Computed values

Q: What does hybrid DFT (HSE06) give for SrAg2Te2 (P-3m1, #164)?
A: The volume is 29.6 Å3/atom.

Task: estimate the rVV10 result for PF3 (Ama2, #40).
Answer: volume 16.9 Å3/atom

Q: What does r2SCAN+rVV10 give for KLaIn2Br6 (R3, #146)?
A: The volume is 37.6 Å3/atom.

Experiment gives unstrained Ca2CuO3 (Immm) a volume of 12.56 Å³/atom (diffraction).
Task: estimate the hybrid DFT (HSE06) result for Ca2CuO3 (Immm, #71) (+1% biaxial strain in the (100) plane).
Answer: volume 12.7 Å3/atom

Task: estimate the hybrid DFT (HSE06) result for Ti2AgAl3 (Cmmm) (+1.5% biaxial strain in the (010) plane).
Answer: volume 16.4 Å3/atom

Q: What does r2SCAN+SOC give for Mg2La2Pd (I4/mmm) (-1.5% biaxial strain in the (001) plane)?
A: The volume is 27.0 Å3/atom.

Task: estimate the SevenNet-l3i5 (machine-learned potential) result for Ta4WN5 (P-6m2).
Answer: volume 10.8 Å3/atom

When Zn2TiO4 (P4322) is measured, the volume is 10.81 Å³/atom (diffraction).
Q: What does PET-MAD-S 1.6 (machine-learned potential) give for Zn2TiO4 (Fd-3m)?
A: The volume is 10.7 Å3/atom.

Task: estimate the DFT (PBEsol) result for YGe3 (Cmcm) (+1.6% biaxial strain in the (010) plane).
Answer: volume 20.4 Å3/atom

Task: estimate the PET-OMAD-S (machine-learned potential) result for Sr2MgAlIn2 (Cm, #8) (+2.25% uniaxial strain along [010]).
Answer: volume 28.2 Å3/atom

Q: What does MACE-MPA-0 (machine-learned potential) give for SrMg5 (P6/mmm, #191)?
A: The volume is 27.9 Å3/atom.

Q: What does hybrid DFT (HSE06) give for LuTi2Ga4 (I4/mmm)?
A: The volume is 17.3 Å3/atom.